Au1 Cl3 in P2_1/c
functional: SCAN
atomic volume: 27 Å3/atom
observed: volume = 26.81 Å³/atom (diffraction)

S1 Tl2 in R3
functional: optB88-vdW
atomic volume: 31 Å3/atom
observed: volume = 28.91 Å³/atom (diffraction)

inverse spinel MgIn2S4 in Imma
functional: vdW-DF-cx
atomic volume: 22 Å3/atom
observed: MgIn2S4 (Fd-3m): volume = 21.80 Å³/atom (diffraction)

chalcopyrite AgInSe2
functional: PBE
atomic volume: 29 Å3/atom
observed: volume = 27.00 Å³/atom (diffraction)

Ag2 I4 Mo1 O14 in C2/c
functional: PBE+D3
atomic volume: 15 Å3/atom
observed: volume = 14.80 Å³/atom (293 K, diffraction)

S4 Tl3 V1 in I-43m
functional: MS2
atomic volume: 27 Å3/atom
observed: volume = 26.41 Å³/atom (diffraction)

rutile MnF2 in P42/mnm
functional: LAK
atomic volume: 13 Å3/atom
observed: volume = 13.11 Å³/atom (diffraction)

monoclinic MoO2 in P21/c
functional: HSE06+D3
atomic volume: 11 Å3/atom
observed: volume = 10.96 Å³/atom (diffraction)

brannerite-type MgV2O6
functional: r²SCAN+D3
atomic volume: 11 Å3/atom
observed: volume = 11.28 Å³/atom (diffraction)

Cs1 I1 O3 in R3m
functional: r²SCAN+D3
atomic volume: 20 Å3/atom
observed: volume = 20.37 Å³/atom (296 K, diffraction)

spinel LiTi2O4 in Fd-3m
functional: rVV10
atomic volume: 11 Å3/atom
observed: volume = 10.55 Å³/atom (diffraction)

Mn1 O4 W1 in P2/c
functional: rev-vdW-DF2
atomic volume: 11 Å3/atom
observed: volume = 11.53 Å³/atom (diffraction)

gamma-Ge3N4
functional: PBEsol, at 300 K with vibrations, on the crystal relaxed again in that
atomic volume: 10 Å3/atom

Cr3B4 in Immm
functional: PBE0
atomic volume: 8 Å3/atom
observed: volume = 8.20 Å³/atom (diffraction)

Cs2HgCl4 in Pnma
functional: RPBE
atomic volume: 45 Å3/atom
observed: volume = 35.14 Å³/atom (diffraction)

Ce1 Te3 in Cmcm
functional: BEEF-vdW
atomic volume: 33 Å3/atom
observed: Ce1 Te3 (Ama2): volume = 31.13 Å³/atom (diffraction)

tetragonal CsPb2Br5
functional: PBE
atomic volume: 37 Å3/atom

EuCd2P2 in P-3m1
functional: vdW-DF2
atomic volume: 26 Å3/atom

KSb5S8 in Pc
functional: PBE
atomic volume: 28 Å3/atom

KOs2O6 in Fd-3m
functional: revTPSS
atomic volume: 15 Å3/atom
observed: volume = 14.25 Å³/atom (diffraction)

monoclinic Bi2O3
functional: MS2
atomic volume: 16 Å3/atom
observed: volume = 16.47 Å³/atom (diffraction)

B1 Re3 in Cmcm
functional: r²SCAN+D4
atomic volume: 12 Å3/atom
observed: volume = 12.21 Å³/atom (diffraction)

chalcopyrite ZnSnP2 in I-42d
functional: SCAN
atomic volume: 22 Å3/atom

Pt2 Si1 in I4/mmm
functional: r²SCAN+D3
atomic volume: 15 Å3/atom
observed: volume = 15.49 Å³/atom (diffraction)